Simulation summary

We ran MACE-MPA-0 (machine-learned potential) on Ca2YNbO6 [Cc] and found that its volume is 15.6 Å³ per atom.
When fluorite-type scandium dihydride [Fm-3m, cubic] is calculated with DFT-PBEsol, the volume is 8.8 Å³ per atom. Experimentally, it has a volume of 9.12 Å³/atom (diffraction).
When magnesium metagermanate [C2/m, monoclinic] (+0.75% [100] uniaxial strain) is calculated with PET-MAD-S 1.6 (machine-learned potential), the volume is 10.9 Å³ per atom. As measured, unstrained MgGeO3 (C2/c) has a volume of 10.88 Å³/atom (293 K, diffraction).
We ran MACE-MPA-0 (machine-learned potential) on scandium niobium carbide (ScNbC2) [R-3m, rhombohedral] and found that its volume is 12.0 Å³ per atom.
We ran DFT (LDA) on CdZrO2Br2 [P4mm, tetragonal] (pressurized to 2 GPa) and found that its volume is 17.1 Å³ per atom.
When ZnSnSeTe [R3m, rhombohedral] is calculated with DFT-PBE (remark: doubtful), the volume is 32.6 Å³ per atom.
When bismuth scandate [Pm-3m, cubic] is calculated with DFT-PBE, the volume is 13.5 Å³ per atom. Measurements on BiScO3 (C2) find a volume of 13.73 Å³/atom (diffraction).
When Ba5V2SbO10 [Cm, monoclinic] is calculated with PBE+U, the volume is 17.0 Å³ per atom.
We ran DFT-PBEsol on lanthanum yttrium tantalum oxide (LaYTa2O8) [P2, monoclinic] (-0.8% [001] uniaxial strain) and found that its volume is 12.8 Å³ per atom.
When HfMoN2 [P-6m2] is calculated with DFT-r2SCAN, the volume is 10.8 Å³ per atom.
We ran DFT (LDA) on zinc-blende GeC [F-43m] (+3% biaxial strain in the (001) plane) and found that its volume is 12.3 Å³ per atom.
We ran DFT-r2SCAN on intermetallic ZnAl [Pm-3m, cubic] and found that its volume is 15.5 Å³ per atom.
We ran MACE-MPA-0 (machine-learned potential) on zirconium vanadium carbide (ZrV4C3) [P63/mmc, hexagonal] (pressurized to 5 GPa) and found that its volume is 11.2 Å³ per atom.
When hafnium zirconium niobium nitride (HfZr4NbN6) [Cm, monoclinic] (+3% (001) biaxial strain) is calculated with PET-MAD-S 1.6 (machine-learned potential), the volume is 12.4 Å³ per atom.
When zirconium titanium vanadium silicide (Zr2TiVSi4) [Pmm2, orthorhombic] is calculated with DFT-r2SCAN, the volume is 16.3 Å³ per atom.
When WS2 [Pnma] is calculated with MACE-MPA-0 (machine-learned potential), the volume is 19.0 Å³ per atom. In experiments on WS2 (R3m), the volume is 17.74 Å³/atom (diffraction).
We ran MACE-MPA-0 (machine-learned potential) on strontium aluminum zirconium oxide (SrAl2ZrO6) [Imm2, orthorhombic] (+1.6% (001) biaxial strain) and found that its volume is 10.9 Å³ per atom.
When intermetallic Lu2CrAl8 [P4/mmm, tetragonal] is calculated with DFT-PBE, the volume is 18.2 Å³ per atom.
We ran r²SCAN+rVV10 on yttrium tantalate [P2/c, monoclinic] and found that its volume is 12.1 Å³ per atom. When it is measured, the volume is 12.21 Å³/atom (diffraction).
We ran PBEsol+D3(BJ) on bismuth(III) sulfide [R-3m, rhombohedral] and found that its volume is 24.2 Å³ per atom. As measured, Bi2S3 (Pnma) has a volume of 25.35 Å³/atom (diffraction).
We ran DFT-PBE on thallium lithium indium chloride (Tl2LiInCl6) [P-3m1, trigonal] (pressurized to 4 GPa) and found that its volume is 23.6 Å³ per atom.
When sodium vanadium iron oxide (Na2VFeO4) [C2, monoclinic] is calculated with PBE+U, the volume is 11.1 Å³ per atom.
When SiGeC2 [P-6m2, hexagonal] (-1.5% (10-10) biaxial strain) is calculated with GFN1-xTB (tight binding), the volume is 17.8 Å³ per atom.
We ran DFT-PBEsol on potassium bismuth zirconium oxide (KBiZr2O6) [P4/mmm, tetragonal] and found that its volume is 13.9 Å³ per atom.